DFT results

DFT (PBEsol) predicts that orthorhombic Pt5IrWTa (space group Amm2) (at the lattice parameters of TaWIrCo5) has a density of states within about 0.2 eV of the Fermi energy of 0.600 states/eV per atom, a Hill shear modulus of 255.9 GPa, a VRH-averaged elastic modulus E of 698.3 GPa, a VRH Poisson's ratio of 0.365, a polycrystalline longitudinal elastic wave velocity v_l of 6.717 km s⁻¹ and a polycrystalline shear wave velocity of 3.100 km s⁻¹.
TASK predicts that orthorhombic ZnCd5STe5 (space group Pmm2) has a conduction-band effective mass of 0.14 mₑ.
HISS gives hexagonal Co6NbV (space group P-6m2) a density of states within about 0.2 eV of the Fermi energy of 0.355 states/eV per atom.
DFT (PBEsol) gives hexagonal AlTi4C2Te (space group P-6m2) a V/N of 14.2 Å³/atom.
HSE06+D3 gives monoclinic ScSb3Se4TeS (space group Pm) (P = 1.5 GPa) a calculated E_g^dir of 0.886 eV.
PET-MAD-S 1.6 (machine-learned potential) predicts that orthorhombic Ga2Sb2Se3Te3 (space group Imm2) (remark: doubtful: it relaxed to a cell whose proportions differ from the given one's by over 8%) has a ΔH_f of -0.09 eV/atom.
DFT (PBEsol) predicts that tetragonal Sc2Pr2PbO7 (space group I4/mmm) (P = 2 GPa) has a density of states within about 0.4 eV of the Fermi energy of 0.982 states/eV per atom, a spin polarisation near the Fermi level of 97.59 % and a largest atomic spin magnetic moment of 1.870 Bohr magnetons.
TASK predicts that tetragonal PbSr4S5 (space group I4/mmm) has an orientationally averaged effective hole mass (harmonic average) of 0.297 mₑ.
hybrid DFT (HSE06) gives CsAgSe (space group Cmcm) a calculated band gap E_g of 2.70 eV.
revTPSS gives KLiSn4Cl10 (space group I422) (at 4.5 GPa) an orientationally averaged effective hole mass (harmonic average) of 0.955 mₑ.
DFT (r2SCAN) gives kotulskite (PdTe) (space group P63/mmc) (+0.75% shear strain between [1-100] and [0001]) (remark: without LO-TO splitting) a maximum zone-center phonon frequency (no LO-TO splitting) of 166 cm⁻¹.
DFT (PBEsol) gives hexagonal AlGaTa6 (space group P-6m2) (at the lattice parameters of Zr6GaAl) a density of states within about 0.2 eV of the Fermi energy of 1.494 states/eV per atom.
DFT (PBEsol) predicts that cubic CuV4Te8 (space group F-43m) has a magnetic moment of 0.47 μB per atom.
Experiment gives Pd5La (P6/mmm) a volume of 17.97 Å³/atom (diffraction). r2SCAN+SOC predicts that cubic Pd5La (space group F-43m) has a V/N of 18.0 Å³/atom.
DFT-LDA predicts that orthorhombic CoRu2W (space group Pmm2) has a density of states within about 0.2 eV of the Fermi energy of 0.842 states/eV per atom.
HSE06+D3(BJ) gives monoclinic C31H19N3 (space group Cc) (-1.5% (001) biaxial strain, out-of-plane dimension fixed) a calculated band gap E_g of 3.12 eV.
DFT (PBEsol) gives CaLaIrZn (space group Amm2) (-2.25% uniaxial strain along [001]) a V/N of 23.5 Å³/atom.
TM gives trigonal Sb4TeSe3Cl4 (space group P3m1) (at the lattice parameters of Sb4TeSe3Br4) a calculated band gap E_g of 1.22 eV.
Experimentally, unstrained TiCo2Sn (Fm-3m) has an ordered moment of 1.03 μB (for Co, Moment per Co). rSCAN gives Heusler TiCo2Sn (space group Fm-3m) (-1.5% biaxial strain in the (110) plane) a density of states within about 0.2 eV of the Fermi energy of 0.221 states/eV per atom, an average Fermi velocity of 4.356 10⁵ m/s, a spin polarisation near the Fermi level of 99.59 % and a largest atomic spin magnetic moment of 1.165 Bohr magnetons.
MS-PBEl gives cubic ScCa2SbO6 (space group Fm-3m) a conduction-band effective mass of 0.39 mₑ.
r2SCAN+D3(BJ) gives SiHF3 (space group P63) (at 8 GPa) a calculated E_g^dir of 9.364 eV.
r2SCAN+D3(BJ) gives monoclinic Ti2LuMg3N3O3 (space group C2/m) a density of states within about 0.4 eV of the Fermi energy of 0.290 states/eV per atom.
DFT (PBEsol) gives rhombohedral Ga2In2PSb3 (space group R3m) a ΔH_f of -0.07 eV/atom.
hybrid DFT (HSE06) predicts that HgZn4S5 (space group I-4) has a ΔH_f of -0.79 eV/atom.
DFT (r2SCAN) predicts that Lu3HfZn2Al6 (space group R3m) has a density of states within about 0.4 eV of the Fermi energy of 0.535 states/eV per atom.
In experiments on Kr (P63/mmc), a = 4 Å (film, 26 K). In experiments on Kr (fcc, Fm-3m), the density is 3.09 g/cm³. HSE06+D3 gives hexagonal krypton (space group P63/mmc) a D_calc of 2.442 g/cm3, an average nearest-neighbour interatomic distance of 4.318 Å, a cell length a of 4.318 Å and an average nearest-neighbor distance at the 12-coordinate Kr site of 4.319 Å.
MACE-MPA-0+D3(BJ) (machine-learned potential) gives monoclinic Bi4STe5 (space group Cm) a V/N of 32.6 Å³/atom.
DFT (PBEsol) predicts that hexagonal ZnCaGe (space group P63/mmc) has a V/N of 21.0 Å³/atom.
When HgO (Pnma) is measured, the band gap is 2.2 eV. CAM-B3LYP gives hexagonal mercury monoxide (space group P63mc) (remark: doubtful) a calculated band gap E_g of 1.37 eV.
r2SCAN-L predicts that Mg2MnPN4 (space group Fmm2) has a largest atomic spin magnetic moment of 3.462 Bohr magnetons.
rev-vdW-DF2 predicts that trigonal PtTiS4 (space group P-3m1) has a V/N of 18.9 Å³/atom.
PET-OMAD-S (machine-learned potential) gives In3GaP3Sb (space group Cm) (-1.5% uniaxial strain along [010]) an elastic strain energy of 1.165 meV atom⁻¹ and a uniaxial stress (+ tensile, − compressive) of -0.967 GPa.